Co1 Ge2 Ni3 Si2 (space group Pm)
functional: PET-OMat-S (machine-learned potential)
volume: 12.8 Å³ per atom

Al1 Hf1 (space group P4/mmm)
functional: vdW-DF-cx
volume: 18.3 Å³ per atom

Al2 Co1 Rh1 (space group P4/mmm)
functional: DFT (LDA)
volume: 12.0 Å³ per atom

PbSiCl6 (space group C2)
functional: PBE+D3(BJ)
volume: 28.0 Å³ per atom

W2Nb2C3 (space group I4/mmm)
functional: PET-OMat-S (machine-learned potential)
volume: 12.2 Å³ per atom

Mg1 Pb1 S1 Se1 (space group R3m), (11-20)-plane biaxial strain: -0.8%
functional: DFT-PBE
volume: 23.6 Å³ per atom

Mo1 S1 Se1 (space group P3m1)
functional: PBE+D3(BJ)
volume: 18.4 Å³ per atom

As4 Ga1 In2 Y1 (space group Pmm2)
functional: MACE-MPA-0 (machine-learned potential)
volume: 23.1 Å³ per atom

WP2 (space group C2/m)
functional: PET-OMat-S (machine-learned potential)
volume: 14.9 Å³ per atom
lab value: volume = 14.60 Å³/atom (diffraction)

anti-CdI2-type tantalum hemicarbide, (0001)-plane biaxial strain: -2%
functional: PW91
volume: 13.6 Å³ per atom
lab value: unstrained Ta2C (P-3m1): volume = 13.77 Å³/atom (293 K, diffraction)

Ag1 Cu2 Ni1 (space group R-3m)
functional: PET-OMat-S (machine-learned potential)
volume: 13.1 Å³ per atom

Sr2ZrHfO6 (space group P4/mmm), at 16 GPa
functional: DFT-PBEsol
volume: 12.9 Å³ per atom